DFT results

At the MACE-MPA-0 (machine-learned potential) level, Cr1 P1 (Fm-3m) shows an atomic volume of 13.4 Å³ per atom. As measured, Cr1 P1 (Pnma) has a volume of 12.47 Å³/atom (diffraction).